Simulation summary

MnP-type platinum silicide
functional: HSE06
lattice constant a: 5.774 Å
lattice constant b: 3.431 Å
lattice constant c: 6.028 Å
measured: a = 5.595, b = 3.603, c = 5.932 Å (diffraction, on the paper's own axes)